At the r2SCAN level, a chlorine atom occupying a sulfur lattice site (Cl_S) in monoclinic Y6ZnTe3S2 (C2/m) (site fraction 1/6) shows a lattice constant a of 7.174 Å, a lattice constant b of 12.40 Å, a lattice constant c of 7.414 Å, a mean distance from the doped site to its 6 nearest neighbours of 2.959 Å and a change in volume per atom of 0.392 %.
According to r2SCAN, Mo substituting for Ta in TaTi3Si2Ge2 (Pmm2) (1 in 4) has a lattice constant a of 3.616 Å, a lattice constant b of 4.546 Å, a lattice constant c of 7.489 Å, a mean distance from the doped site to its 12 nearest neighbours of 2.802 Å and a change in volume per atom of -0.576 %.
According to r2SCAN, a cadmium atom occupying a bismuth lattice site (Cd_Bi) in orthorhombic BiGaO3 (Pcca) (site fraction 1/8) has a lattice constant a of 5.410 Å, a lattice constant b of 5.136 Å, a lattice constant c of 9.894 Å, a mean distance from the doped site to its 4 nearest neighbours of 2.280 Å and a change in volume per atom of -1.253 %.
At the PBEsol level, Ba2ZnBi2 (Cmc21) shows a lattice constant a of 4.855 Å, a lattice constant b of 18.05 Å, a lattice constant c of 8.422 Å, a density of 6.822 g/cm³, a mean distance to the nearest neighbour of 3.107 Å and a shortest distance between two atoms of 2.853 Å.
According to PBEsol, a gallium atom occupying a silicon lattice site (Ga_Si) (site 3 of 4) in monoclinic SnGeSi4N8 (Pm) (site fraction 1/8) has a lattice constant a of 7.913 Å, a lattice constant b of 3.038 Å, a lattice constant c of 7.995 Å, a mean distance from the doped site to its 4 nearest neighbours of 1.867 Å and a change in volume per atom of 2.271 %.
At the r2SCAN level, rhombohedral LaPdAuIn (R3m) shows a lattice constant a of 4.752 Å and a lattice constant c of 14.22 Å.
At the r2SCAN level, orthorhombic CoNiAgCu (Pmm2) shows a lattice constant a of 2.604 Å, a lattice constant b of 4.375 Å and a lattice constant c of 4.454 Å.
At the r2SCAN level, a zirconium atom occupying a copper lattice site (Zr_Cu) in wurtzite-stannite Cu2CdSiS4 (doped with 12.5% zirconium) shows a lattice constant a of 7.787 Å, a lattice constant b of 6.497 Å, a lattice constant c of 6.208 Å, a mean distance from the doped site to its 4 nearest neighbours of 2.600 Å and a change in volume per atom of 2.642 %.
At the r2SCAN level, a hydrogen atom occupying an oxygen lattice site (H_O) (next to 1 Cu and 2 Mo) in copper molybdate-III (doped with 12.5% hydrogen) (remark: not the ground state) shows a lattice constant a of 4.639 Å, a lattice constant b of 4.809 Å, a lattice constant c of 5.875 Å, a mean distance from the doped site to its 3 nearest neighbours of 2.007 Å and a change in volume per atom of -2.170 %.
At the r2SCAN level, S substituting for Br in Ba2AuO2Br (R-3m) (1 in 4) shows a lattice constant a of 4.349 Å, a lattice constant c of 29.50 Å, a mean distance from the doped site to its 18 nearest neighbours of 3.833 Å and a change in volume per atom of -0.952 %.
At the r2SCAN level, an oxygen atom occupying a nitrogen lattice site (O_N) (next to 5 Sc and 1 Y) in monoclinic YScN2 (C2/m) (site fraction 1/16) shows a lattice constant a of 10.49 Å, a lattice constant b of 4.732 Å, a lattice constant c of 9.360 Å, a mean distance from the doped site to its 6 nearest neighbours of 2.377 Å and a change in volume per atom of -0.368 %.
According to HSE06, O substituting for F in CaNiF6 (R-3) (1 in 24) has a lattice constant a of 5.233 Å, a lattice constant c of 13.95 Å, a mean distance from the doped site to its nearest neighbour of 1.767 Å and a change in volume per atom of 0.174 %.
At the r2SCAN level, Si substituting for Ge (5-fold site) in LaNiGe3 (I4mm) (1 in 15) shows a lattice constant a of 4.397 Å, a lattice constant c of 9.653 Å, a mean distance from the doped site to its nearest neighbour of 2.281 Å and a change in volume per atom of -0.701 %.
At the r2SCAN level, tetragonal Hf4NiAl (P4/mcc) shows a lattice constant a of 6.598 Å, a lattice constant c of 5.246 Å, a density of 11.63 g/cm³, a mean distance to the nearest neighbour of 2.688 Å and a shortest distance between two atoms of 2.623 Å.
According to r2SCAN+rVV10, rhombohedral Bi2Se3 (R-3m) has a lattice constant a of 4.144 Å and a lattice constant c of 29.28 Å. Experiment gives Bi2Se3 (R-3m) a = 4.14, c = 28.701 Å (rhombohedral, 300 K, hexagonal setting, powder XRD).
According to r2SCAN, monoclinic ScAlNb2O8 (Cm) has a lattice constant a of 12.50 Å, a lattice constant b of 3.840 Å and a lattice constant c of 6.675 Å.
At the PBEsol level, tetragonal WV2O6 (P4_2/mnm) shows a lattice constant a of 4.630 Å and a lattice constant c of 8.606 Å. In the lab, WV2O6 (P42/mnm) shows a = 4.629, c = 8.912 Å (trirutile, X-ray powder diffraction).
At the r2SCAN level, Lu substituting for Sc in ScCo4Sb2 (P42/mnm) (1 in 4) shows a lattice constant a of 7.346 Å, a lattice constant c of 4.094 Å, a mean distance from the doped site to its 18 nearest neighbours of 3.251 Å and a change in volume per atom of 0.873 %.
At the PBEsol level, Er substituting for In in thortveitite-type In2Ge2O7 (C2/m) (1 in 6) shows a lattice constant a of 6.714 Å, a lattice constant b of 8.842 Å, a lattice constant c of 4.928 Å, a mean distance from the doped site to its 6 nearest neighbours of 2.279 Å and a change in volume per atom of 0.196 %.
According to r2SCAN+D3(BJ), a gallium atom occupying a platinum lattice site (Ga_Pt) in 1T-platinum diselenide (P-3m1) (site fraction 1/9) has a lattice constant a of 3.725 Å, a lattice constant c of 5.247 Å, a mean distance from the doped site to its 6 nearest neighbours of 2.557 Å and a change in volume per atom of -0.079 %.
According to r2SCAN, a lutetium atom occupying a scandium lattice site (Lu_Sc) (site 3 of 3) in monoclinic Sc5AsTe5 (C2/m) (site fraction 1/20) has a lattice constant a of 12.96 Å, a lattice constant b of 5.816 Å, a lattice constant c of 8.184 Å, a mean distance from the doped site to its 6 nearest neighbours of 2.933 Å and a change in volume per atom of 0.569 %.
At the r2SCAN level, hexagonal Mg3Y3IrPt2 (P-62m) shows a lattice constant a of 7.317 Å, a lattice constant c of 4.083 Å, a density of 8.087 g/cm³, a mean distance to the nearest neighbour of 2.820 Å and a shortest distance between two atoms of 2.704 Å.
According to r2SCAN, triclinic KMnCl3 (potassium manganese chloride) (P-1) has a lattice constant a of 5.926 Å, a lattice constant b of 7.545 Å and a lattice constant c of 8.134 Å.
According to r2SCAN, monoclinic GeSi4C4Sn (Cm) has a lattice constant a of 5.567 Å, a lattice constant b of 17.91 Å and a lattice constant c of 3.104 Å.
According to HSE06, monoclinic KBPO4F (Cc) has a lattice constant a of 4.340 Å, a lattice constant b of 7.928 Å and a lattice constant c of 12.33 Å.
According to r2SCAN, K2NaCdF6 (I4/m) has a lattice constant a of 5.984 Å, a lattice constant c of 8.731 Å, a density of 3.480 g/cm³, a mean distance to the nearest neighbour of 2.254 Å and a shortest distance between two atoms of 2.116 Å.
At the r2SCAN level, rhombohedral TaW6 (R-3) shows a lattice constant a of 11.91 Å, a lattice constant c of 2.769 Å, a density of 18.80 g/cm³, a mean distance to the nearest neighbour of 2.742 Å and a shortest distance between two atoms of 2.737 Å.
At the HSE06 level, α-osmium tetraphosphide shows a lattice constant a of 4.680 Å, a lattice constant b of 4.668 Å, a lattice constant c of 7.104 Å, a density of 6.814 g/cm³, a mean distance to the nearest neighbour of 2.207 Å and a β of the conventional cell of 99.45 °. In the lab, it shows a density of 6.78 g/cm³ (r (CdP4 type), 298 K, X-ray density).
According to r2SCAN, a tin atom occupying an arsenic lattice site (Sn_As) (site 2 of 6) in monoclinic In6AlAs6Sb (Cm) (site fraction 1/18) has a lattice constant a of 7.487 Å, a lattice constant b of 4.323 Å, a lattice constant c of 25.08 Å, a mean distance from the doped site to its 4 nearest neighbours of 2.742 Å and a change in volume per atom of 0.827 %.
According to r2SCAN, Zn substituting for Ti in Ti3AlC (Pm-3m) (1 in 24) has a lattice constant a of 4.163 Å, a mean distance from the doped site to its 2 nearest neighbours of 2.019 Å and a change in volume per atom of -0.299 %.
According to r2SCAN, orthorhombic ZrSe2 (zirconium diselenide) (Pca2_1) has a lattice constant a of 6.733 Å, a lattice constant b of 6.422 Å and a lattice constant c of 6.484 Å.
According to r2SCAN, an antimony atom occupying a phosphorus lattice site (Sb_P) (site 1 of 4) in monoclinic Ga7N2P4As (Cm) (site fraction 1/12) has a lattice constant a of 6.456 Å, a lattice constant b of 3.729 Å, a lattice constant c of 21.43 Å, a mean distance from the doped site to its 4 nearest neighbours of 2.526 Å and a change in volume per atom of 1.983 %.